Calculated properties

Ba$_4$SbOTe (Cmcm)
functional: r²SCAN+rVV10
calculated band gap: 0.00 eV

Ba$_3$Sr$_5$Cu$_5$Co$_3$O$_{24}$ (P1)
functional: HSE06 hybrid DFT
calculated band gap: 0.00 eV

Zr3Cu2Zn9 (Immm)
functional: r2SCAN meta-GGA
calculated band gap: 0.00 eV

TiMn$_5$Rh$_6$ (Cmmm)
functional: r2SCAN meta-GGA
calculated band gap: 0.00 eV

AgTcBr$_5$ (C2/c)
functional: HSE06 hybrid DFT
calculated band gap: 1.48 eV

C$_6$H$_{15}$N$_3$O$_9$ (P2$_1$)
functional: HSE06 hybrid DFT
calculated band gap: 5.31 eV

Cs$_3$Cu$_2$NpBr$_9$ (C2/m)
functional: r²SCAN+rVV10
calculated band gap: 0.00 eV

C$_8$H$_4$Cu$_3$IN$_8$ (C2/m)
functional: HSE06 hybrid DFT
calculated band gap: 3.07 eV

Ca$_3$Se$_2$S (Immm)
functional: HSE06 hybrid DFT
calculated band gap: 3.03 eV

NaCeCuCl$_6$ (C2/c)
functional: HSE06 hybrid DFT
calculated band gap: 1.27 eV

MgZnSe2 (P3m1)
functional: HSE06 hybrid DFT
calculated band gap: 2.33 eV

BaCaCuTe$_3$ (Cmcm)
functional: HSE06 hybrid DFT
calculated band gap: 0.00 eV

Ca2Pd2Pt (Immm)
functional: r2SCAN meta-GGA
calculated band gap: 0.00 eV

KHgIBr$_2$ (P2$_1$/m)
functional: HSE06 hybrid DFT
calculated band gap: 3.01 eV

cesium nonachlorodibismuthate (P-3m1)
functional: HSE06 hybrid DFT
calculated band gap: 3.84 eV
lab value: Cs3Bi2Cl9 (Pnma): optical gap 3.28 eV (the energy of the exciton peak, at room temperature, by spectroscopic ellipsometry, on a single crystal)

GeSbTe3 (R-3)
functional: GW (G0W0 from r²SCAN)
calculated band gap: 0.58 eV

CH2N5Rb (Pnma)
functional: HSE06 hybrid DFT
calculated band gap: 5.54 eV

Tl$_3$Nd$_2$AcTe$_6$ (C2/m)
functional: HSE06 hybrid DFT
remark: 4f levels left out
calculated band gap: 1.19 eV

Sc$_2$Nb$_4$Zn$_3$C$_3$ (C2/c)
functional: r2SCAN meta-GGA
calculated band gap: 0.00 eV

TlAgSr2Br6 (R3)
functional: HSE06 hybrid DFT
calculated band gap: 4.24 eV

C$_{15}$H$_{24}$Cl$_2$FeN$_{24}$O$_8$ (R3)
functional: HSE06 hybrid DFT
calculated band gap: 4.27 eV

Ca$_2$Ni$_3$Ge (R-3m)
functional: HSE06 hybrid DFT
calculated band gap: 0.00 eV

Cs$_3$LiPu$_2$Br$_9$ (P-3m1)
functional: HSE06 hybrid DFT
calculated band gap: 0.00 eV

SrSn(PO$_4$)$_2$ (C2/c)
functional: HSE06 hybrid DFT
calculated band gap: 5.83 eV
lab value: SrSn(PO4)2 (phase not stated): optical gap 3.76 eV (UV absorption edge, UV-Vis absorption)

rubidium yttrium uranium telluride (Rb4Y3UTe8) (R-3m, #166)
functional: HSE06 hybrid DFT
calculated band gap: 1.34 eV

TlHoF$_6$ (R-3)
functional: HSE06 hybrid DFT
remark: 4f levels left out
calculated band gap: 6.10 eV

YIrBi (F-43m)
functional: r²SCAN+rVV10
calculated band gap: 0.00 eV

Ag$_2$MgSnS$_4$ (I-4)
functional: GW (G0W0 from r²SCAN)
calculated band gap: 2.07 eV

calcium chloride (Pbca)
functional: HSE06 hybrid DFT
calculated band gap: 7.10 eV
lab value: CaCl2 (Pnnm): band gap 10.5 eV (single crystal, XPS and quantum yield)

LiCaIrH$_6$ (F-43m)
functional: HSE06 hybrid DFT
calculated band gap: 4.77 eV

Li2Tl2MgF6 (R-3m)
functional: HSE06 hybrid DFT
calculated band gap: 5.59 eV

Ce$_4$Mg$_5$Ge$_6$ (Cmc2$_1$)
functional: r2SCAN meta-GGA
calculated band gap: 0.00 eV